Calculated properties

With PET-OMat-S (machine-learned potential), we obtain for TbPtP (terbium platinum phosphide) (space group P-6m2) an average volume per atom of 19 Å³ per atom.
Calculations on scheelite ZrGeO4 with hybrid DFT (HSE06) yield an average volume per atom of 10 Å³ per atom. In experiments on it, the volume is 10.41 Å³/atom (diffraction).